Simulation summary

* Mn2CrSn (F-43m): HSE03 DOS within ~0.2 eV of E_F 0.516 states/eV per atom, near-E_F spin polarization -51.57 %, maximum atom-resolved spin moment 4.538 μB
* InAl3N3As (R3m), -0.75% biaxial strain in the (0001) plane: LDA DOS within ~0.2 eV of E_F 0.135 states/eV per atom, E(ε) − E(0) 0.723 meV/atom, average in-plane stress (tensile positive) -1.520 GPa
* Ti2RhCuAl2 (P-6m2): TM DOS within ~0.2 eV of E_F 0.837 states/eV per atom
* YCu3Al2 (Cmmm): LDA DOS within ~0.2 eV of E_F 0.391 states/eV per atom
* Rh (R-3m): r²SCAN+D3(BJ) DOS within ~0.2 eV of E_F 1.444 states/eV per atom, mean magnitude of the group velocity on the Fermi surface 4.188 10⁵ m/s, unscreened plasma energy averaged over polarisation directions 8.203 eV, ω_p (basal plane) 8.335 eV, intraband plasma energy for polarisation parallel to the c axis 7.931 eV, directionally averaged resistivity–mean free path product 4.092 10⁻¹⁶ Ω m²; vs experiment: Rh (Fm-3m): plasma energy = 4.16 eV (from infrared Drude fit, optical), plasma energy = 5.19 eV (from infrared Drude fit, optical), product of resistivity and mean free path = 4.5 10⁻¹⁶ Ω m² (film, by Fuchs' model, Fuchs-Sondheimer fit of resistivity against thickness)
* Sr2Rh3Zn (R-3m): r2SCAN DOS within ~0.2 eV of E_F 0.767 states/eV per atom, unscreened plasma energy averaged over polarisation directions 3.095 eV, ω_p (basal plane) 3.567 eV, intraband plasma energy for polarisation parallel to the c axis 1.814 eV, directionally averaged resistivity–mean free path product 21.80 10⁻¹⁶ Ω m², product of resistivity and electron mean free path in the ab plane 16.74 10⁻¹⁶ Ω m²
* La2Ag4ZnIn3 (Amm2): r2SCAN (remark: doubtful) DOS within ~0.2 eV of E_F 0.591 states/eV per atom
* ZrW2N3 (Cm): HSE06 DOS within ~0.2 eV of E_F 0.257 states/eV per atom
* Hf2Ti2CN3 (P4mm): vdW-DF3-opt2 DOS within ~0.2 eV of E_F 0.327 states/eV per atom
* inverse Heusler Mn2RuSn (F-43m), -0.5% biaxial strain in the (111) plane: LDA DOS within ~0.2 eV of E_F 1.597 states/eV per atom, mean magnitude of the group velocity on the Fermi surface 1.405 10⁵ m/s, near-E_F spin polarization -24.75 %, maximum atom-resolved spin moment 3.108 μB
* TiPd3Zn2 (P4/mmm): HSE06 DOS within ~0.2 eV of E_F 0.252 states/eV per atom, near-E_F spin polarization 25.05 %, maximum atom-resolved spin moment 0.767 μB
* CdPtSn2O6 (Cmmm), -0.75% uniaxial strain along [001]: r²SCAN+SOC DOS within ~0.2 eV of E_F 0.066 states/eV per atom
* CeIrCoO6 (P312): LDA DOS within ~0.2 eV of E_F 0.876 states/eV per atom, near-E_F spin polarization -55.10 %, maximum atom-resolved spin moment 0.692 μB
* Sr2Fe2OSe2F2 (I4/mmm), at 8 GPa: PBEsol+SOC DOS within ~0.2 eV of E_F 0.567 states/eV per atom, maximum atom-resolved spin moment 3.152 μB, largest orbital moment magnitude on any atom 0.044 μB
* Ir2PtZn4 (Cmmm): r²SCAN+SOC DOS within ~0.2 eV of E_F 0.401 states/eV per atom
* Y2NiZn (Fm-3m): r²SCAN+rVV10 DOS within ~0.2 eV of E_F 0.577 states/eV per atom, mean magnitude of the group velocity on the Fermi surface 4.542 10⁵ m/s
* HfZr4Cu (P4/mmm): LAK DOS within ~0.2 eV of E_F 1.042 states/eV per atom
* LaTi2Ir3 (P4/mmm): HSE06 (remark: doubtful) DOS within ~0.2 eV of E_F 0.131 states/eV per atom
* AgCuAl (Fmmm): LDA DOS within ~0.2 eV of E_F 0.318 states/eV per atom
* CaRhGa3 (I4mm): LDA DOS within ~0.2 eV of E_F 0.495 states/eV per atom
* HfTaPtSe6 (P3m1): LDA DOS within ~0.2 eV of E_F 0.293 states/eV per atom
* Cu2SbTe (Amm2): rev-vdW-DF2 DOS within ~0.2 eV of E_F 0.400 states/eV per atom, mean magnitude of the group velocity on the Fermi surface 7.235 10⁵ m/s
* TiNbVW (F-43m), +1.5% biaxial strain in the (001) plane, other dimensions held: HSE06 DOS within ~0.2 eV of E_F 1.333 states/eV per atom, mean magnitude of the group velocity on the Fermi surface 4.432 10⁵ m/s, E(ε) − E(0) 8.983 meV/atom, average in-plane stress (tensile positive) 5.925 GPa
* Hf2Al (P-62m): r²SCAN+rVV10 DOS within ~0.2 eV of E_F 0.513 states/eV per atom
* Cu2HgSnSe3Te (Cm), -0.5% biaxial strain in the (010) plane: r²SCAN+D3(BJ)-ATM DOS within ~0.2 eV of E_F 0.054 states/eV per atom, E(ε) − E(0) 0.397 meV/atom, average in-plane stress (tensile positive) -0.487 GPa
* V5Mo2 (R-3m), on the lattice of Nb5Mo2: LDA DOS within ~0.2 eV of E_F 1.519 states/eV per atom
* Ca3Ir2Au (P4/mmm): LDA (remark: doubtful) DOS within ~0.2 eV of E_F 0.339 states/eV per atom
* FeB2 (P6/mmm), on the lattice of MoB2: rev-vdW-DF2+SOC DOS within ~0.2 eV of E_F 0.705 states/eV per atom, maximum atom-resolved spin moment 2.563 μB, largest orbital moment magnitude on any atom 0.036 μB
* ZrPd2Al (Fm-3m), on the lattice of ZrPd2In: MS-B86bl DOS within ~0.2 eV of E_F 0.685 states/eV per atom, mean magnitude of the group velocity on the Fermi surface 4.229 10⁵ m/s
* Al5N2As3 (Imm2): mBEEF DOS within ~0.2 eV of E_F 0.032 states/eV per atom
* SrNi2Si (R-3m): r2SCAN DOS within ~0.2 eV of E_F 0.575 states/eV per atom, mean magnitude of the group velocity on the Fermi surface 5.114 10⁵ m/s, unscreened plasma energy averaged over polarisation directions 5.536 eV, ω_p (basal plane) 6.675 eV, intraband plasma energy for polarisation parallel to the c axis 1.679 eV, directionally averaged resistivity–mean free path product 10.48 10⁻¹⁶ Ω m²
* Ti5Ir (Cmmm): WC DOS within ~0.2 eV of E_F 1.689 states/eV per atom